CuZnS2O8 (space group C2/m), +1.5% biaxial strain in the (001) plane; SevenNet-l3i5 (machine-learned potential); volume: 11.9 Å^3/atom
Ni6BBi2 (space group Fm-3m), +1% uniaxial strain along [110]; r2SCAN meta-GGA; volume: 13.0 Å^3/atom
HgInTeI (space group P3m1), -0.8% biaxial strain in the (0001) plane; rVV10; volume: 37.4 Å^3/atom
Ba2AgTl4Al3 (space group P-4m2); DFT-LDA; volume: 25.7 Å^3/atom
PbSe2 (space group Fm-3m); r2SCAN meta-GGA; volume: 29.5 Å^3/atom
CaCu2Ga (space group R-3m); r2SCAN meta-GGA; volume: 18.9 Å^3/atom
LaTaO4 (space group P-4m2); r2SCAN meta-GGA; volume: 12.5 Å^3/atom; vs lab value: LaTaO4 (Cmc21): volume 13.63 Å³/atom (diffraction)
Ba2Ga3Al4Ge (space group P-4m2), +1.5% biaxial strain in the (001) plane; GGA-PBEsol; volume: 22.5 Å^3/atom
HfTa2VO8 (space group C222), at 12 GPa; r2SCAN meta-GGA; volume: 12.1 Å^3/atom
LaPd (space group Pnma); PET-OMat-S (machine-learned potential); volume: 25.7 Å^3/atom
MgHg2Be2Te5 (space group R3m), at 4 GPa; GGA-PBEsol; volume: 27.0 Å^3/atom
BaSrMg5Hg5 (space group Pmmm); PET-OMat-S (machine-learned potential); volume: 26.7 Å^3/atom